DFT results

trigonal C3 Nb1 Ta1 Ti1 [P-3m1], P-3m1 order with 33% unlike pairs by optB88-vdW => heat of formation -0.84 eV/atom
filled skutterudite LaFe4P12, -0.8% uniaxial strain along [111] by PET-OMAD-S (machine-learned potential) => E_strained − E_unstrained 0.770 meV atom⁻¹, tension-positive uniaxial stress -2.204 GPa
rhombohedral Cd1 Ni1 O2 [R-3m], +1.2% biaxial strain in the (0001) plane by PBE+U => maximum local spin moment 1.729 Bohr magnetons, E_strained − E_unstrained 2.638 meV atom⁻¹, half-trace of the in-plane stress tensor (compression negative) 3.028 GPa
rhombohedral Ca2 Hg3 Si1 [R-3m] by PBE => atomic volume 24.4 A^3/atom
orthorhombic ordered Hf0.25Ti0.75Si [Pmmm] by PBE => average DOS within approximately ±0.2 eV of the Fermi level 0.543 states/eV per atom
hexagonal BP (boron phosphide) [P-6m2], +1% biaxial strain in the (0001) plane by rev-vdW-DF2 => E_strained − E_unstrained 4.905 meV atom⁻¹, half-trace of the in-plane stress tensor (compression negative) 4.889 GPa
cubic RbGeI3 (rubidium germanium iodide) [Pm-3m], at 0.5 GPa by HSE06@PBE => calculated min. direct gap 1.033 eV
monoclinic NaSi (sodium silicide) [C2/c] by r2SCAN (remark: doubtful: it includes the strain energy of another functional's geometry) => heat of formation -0.07 eV/atom
Cs2FeCdC6N6 [Fm-3m], -2.4% biaxial strain in the (001) plane by PBE => atomic volume 19.2 A^3/atom
Ag2HfMoF12 [Cmmm] by PBE (remark: doubtful: the gap is so narrow that the bands may be crossed or inverted) => calculated min. direct gap 0.053 eV
rhombohedral C2 N3 Nb5 [R-3m], at 8 GPa by PET-OMat-S (machine-learned potential) => atomic volume 11.0 A^3/atom
trigonal Te (tellurium) [P3_121] by LDA => elastic stiffness c44 49.14 GPa, VRH Poisson's ratio 0.240, polycrystalline longitudinal sound velocity 3.336 km/s, polycrystalline transverse sound velocity 1.952 km/s, Debye temperature from elastic constants 202.7 K [measured: C44 30.94 GPa (trigonal, single crystal, 298 K), Poisson's ratio 0.33 (hexagonal), longitudinal speed of sound 2610 m/s, transverse speed of sound 1.41 km/s (polycrystal, 98% dense, ultrasonic pulse-echo), Debye temperature 153 K (trigonal)]
ordered PbS0.5Se0.5, sheet by PBE (remark: doubtful) => ionization potential 4.24 eV
triclinic Li4SiO4 (lithium orthosilicate) [P-1] by MACE-MPA-0 (machine-learned potential) => atomic volume 9.6 A^3/atom
monoclinic ordered Ga0.5Al0.5Sb0.75As0.25 [Cm] by SevenNet-0 (machine-learned potential) => bulk modulus 48 GPa
rhombohedral ordered In0.5Ga0.5AlO3 [R3], at 6 GPa by PBE => lattice constant a 5.038 Å, lattice parameter c 13.41 Å, D_calc 5.653 g/cc, mean NN distance 1.922 Å, shortest Ga–X distance (X in the first shell) 1.924 Å, longest Ga bond length in the first coordination shell 2.101 Å